Computed values

formula  space group  system  functional  volume [Å³ per atom]  experiment
Ga3Li  Pm-3m, no. 221  -  PBEsol  15.9  -
Zn4S3Se  P-43m  -  r2SCAN  20.2  -
niningerite (MgS)  -  -  PET-OMAD-S (machine-learned potential)  17.4  volume 17.61 Å³/atom (diffraction)
NbTi3N4  Pm-3m, no. 221  -  PBE  9.9  -
rocksalt ScN  Fm-3m, no. 225  -  PBE  11.5  volume 10.94 Å³/atom (diffraction)
zincblende CdSe  F-43m, no. 216  -  PBE  29.8  CdSe (P63mc): volume 28.05 Å³/atom (diffraction)
half-Heusler ZnLiAs  -  -  LDA  16.3  -
fluorite-type BaF2  -  +1.2% uniaxial strain along [001]  PBEsol  19.6  unstrained BaF2 (Fm-3m): volume 19.86 Å³/atom (diffraction)
NaLi7Se4  P-43m  -  PET-OMAD-S (machine-learned potential)  18.7  -
rock-salt CaO  Fm-3m  +1.2% biaxial strain in the (001) plane  rigid-ion Morse (force field)  13.9  unstrained CaO (Fm-3m): volume 13.92 Å³/atom (298 K, diffraction)
GaAlScN3  P3m1, no. 156  -  PET-OMAD-S (machine-learned potential)  9.6  -
B2NP  P-4m2, no. 115  -  GFN1-xTB (tight binding)  8.9  -
AlZr2HfN4  I-4m2, no. 119  -  PBE  11.4  -
Ti3AlGe  Pm-3m  -  PET-MAD-S 1.6 (machine-learned potential)  20.2  -
KF  Fm-3m, no. 225  -  PET-OMAD-S (machine-learned potential)  18.7  volume 19.11 Å³/atom (diffraction)
VTiGe2  P4/mmm, no. 123  -  MACE-MPA-0 (machine-learned potential)  16.2  -
BeSnS2  P3m1  -  PBEsol  21.6  -
CuAl  P4/mmm, no. 123  -  PBEsol  13.0  CuAl (C2/m): volume 14.03 Å³/atom (diffraction)
Cu3LaAl2O6  C2/m  -  r2SCAN  12.1  -
ZnSe  Fm-3m, no. 225  -  LDA  18.1  ZnSe (F-43m): volume 22.76 Å³/atom (diffraction)
Mg2SiO4  Fd-3m  +1.6% biaxial strain in the (001) plane  PBEsol  9.6  unstrained Mg2SiO4 (Fd-3m): volume 9.36 Å³/atom (diffraction)
fcc Ir  Fm-3m, no. 225  at 7.5 GPa  PET-OMAD-S (machine-learned potential)  13.8  Ir (Fm-3m) at ambient pressure: volume 14.15 Å³/atom (diffraction)
L12 MgAg3  Pm-3m  -  PBEsol  17.0  volume 17.34 Å³/atom (diffraction)
antifluorite Na2Te  -  -  PBEsol  31.8  volume 32.60 Å³/atom (diffraction)